We ran PBEsol on InAlNSb in Cm (-2% biaxial strain in the (010) plane) and found that its volume is 19 Å³/atom.
We ran r2SCAN on zinc-blende SnC in F-43m and found that its volume is 16 Å³/atom.
We ran RPBE on monoclinic Ag<sub>3</sub>Cu<sub>9</sub>Sn<sub>4</sub> in Pm (+4.5% uniaxial strain along [001]) and found that its volume is 17 Å³/atom.
When cubic K<sub>2</sub>MnF<sub>6</sub> is calculated with PBEsol, the volume is 15 Å³/atom.
When monoclinic Pd<sub>2</sub>Ni<sub>2</sub>GeSi<sub>3</sub> in Pm (+1.5% biaxial strain in the (001) plane) is calculated with PBEsol, the volume is 14 Å³/atom.
When HfNbCN in R3m is calculated with PBEsol, the volume is 11 Å³/atom.
We ran MACE-MPA-0+D3(BJ) (machine-learned potential) on trigonal MgZn<sub>3</sub>O<sub>4</sub> in P3m1 (at 9 GPa) and found that its volume is 11 Å³/atom.
When hexagonal ZrHfN<sub>2</sub> in P-6m2 is calculated with MACE-MPA-0 (machine-learned potential), the volume is 12 Å³/atom.
We ran PBE on wurtzite MgTe (+2% biaxial strain in the (0001) plane) and found that its volume is 35 Å³/atom. As measured, unstrained MgTe (P63mc) has a volume of 33.00 Å³/atom (diffraction).
When cubic ZnTe in F-43m is calculated with RPBE+D4+SOC, the volume is 28 Å³/atom. In the lab, it shows a volume of 28.22 Å³/atom (diffraction).
When α-Sr<sub>2</sub>VO<sub>4</sub> is calculated with PBE, the volume is 13 Å³/atom. When Sr2VO4 (I4/mmm) is measured, the volume is 13.22 Å³/atom (diffraction).
When cubic MgF<sub>2</sub> in Pa-3 (at 10 GPa) is calculated with SevenNet-0 (machine-learned potential), the volume is 10 Å³/atom. Experiment gives MgF2 (P42/mnm) at ambient pressure a volume of 10.73 Å³/atom (diffraction).
When Th3Si2 in P4/mbm (+2% biaxial strain in the (100) plane) is calculated with SevenNet-l3i5 (machine-learned potential), the volume is 26 Å³/atom. Experimentally, unstrained Th3Si2 (P4/mbm) has a volume of 25.50 Å³/atom (diffraction).
When orthorhombic In<sub>2</sub>GaAlP<sub>4</sub> in Pmm2 is calculated with LDA, the volume is 22 Å³/atom.
We ran PET-MAD-S 1.6+D3(BJ) (machine-learned potential) on orthorhombic CdZnF<sub>4</sub> in Cmmm and found that its volume is 13 Å³/atom.
When orthorhombic MnFe<sub>2</sub>Ni<sub>9</sub> in Cmmm is calculated with PBEsol, the volume is 11 Å³/atom.
When Pd2Si in P-62m (-1% biaxial strain in the (0001) plane) is calculated with MACE-MPA-0 (machine-learned potential), the volume is 14 Å³/atom. When unstrained Pd2Si (P-62m) is measured, the volume is 13.94 Å³/atom (diffraction).
When orthorhombic W<sub>2</sub>GeSi<sub>3</sub> in Cmmm (at 2.5 GPa) is calculated with PET-OMAD-S (machine-learned potential), the volume is 14 Å³/atom.
We ran MACE-MPA-0 (machine-learned potential) on cubic ZnSe (+3% biaxial strain in the (001) plane) and found that its volume is 24 Å³/atom. Measurements on unstrained ZnSe (F-43m) find a volume of 22.55 Å³/atom (diffraction).
When trigonal Ta<sub>3</sub>NbNi<sub>8</sub> in P3m1 is calculated with PBEsol, the volume is 12 Å³/atom.
We ran PBEsol on hexagonal LaCeRu<sub>2</sub>Sn<sub>2</sub> in P-6m2 and found that its volume is 22 Å³/atom.
When orthorhombic FeCoB in Ima2 (-1.5% biaxial strain in the (001) plane) is calculated with LDA, the volume is 8 Å³/atom.
We ran PBE on tetragonal Rb<sub>2</sub>SnCl<sub>6</sub> in P4/mnc and found that its volume is 32 Å³/atom. In the lab, Rb2SnCl6 (Fm-3m) shows a volume of 28.94 Å³/atom (diffraction).
When orthorhombic CoCu in Cmmm (at 10 GPa) is calculated with PBEsol, the volume is 10 Å³/atom.
We ran r2SCAN on monoclinic Ta<sub>4</sub>WTiC<sub>6</sub> in C2/m and found that its volume is 11 Å³/atom.
When LuYAl2O6 in P4/mmm (at 4.5 GPa) is calculated with PBEsol, the volume is 10 Å³/atom.
When triclinic Na<sub>2</sub>AgCrO<sub>3</sub> in P-1 is calculated with PBE+U, the volume is 13 Å³/atom.
We ran PBEsol on Mg3P2 in P-3m1 (-1% biaxial strain in the (0001) plane) and found that its volume is 19 Å³/atom. Experiment gives unstrained Mg3P2 (Pn-3m) a volume of 20.75 Å³/atom (diffraction).
When orthorhombic TiSi<sub>2</sub>O<sub>6</sub> in C222 is calculated with LDA, the volume is 15 Å³/atom.
We ran MACE-MPA-0 (machine-learned potential) on orthorhombic CsPbI<sub>2</sub>Br in Pmmm (started as P21/m) and found that its volume is 47 Å³/atom. Experimentally, CsPbI2Br (P21/m) has a volume of 48.16 Å³/atom (295 K, diffraction).
When trigonal ZnS in P3m1 (-3.6% uniaxial strain along [0001]) is calculated with PBEsol, the volume is 19 Å³/atom. When unstrained ZnS (10-layer polytype, P63mc) is measured, the volume is 19.76 Å³/atom (diffraction).
We ran PBE on Li3PS4 in I-42m (-0.75% biaxial strain in the (110) plane) and found that its volume is 20 Å³/atom.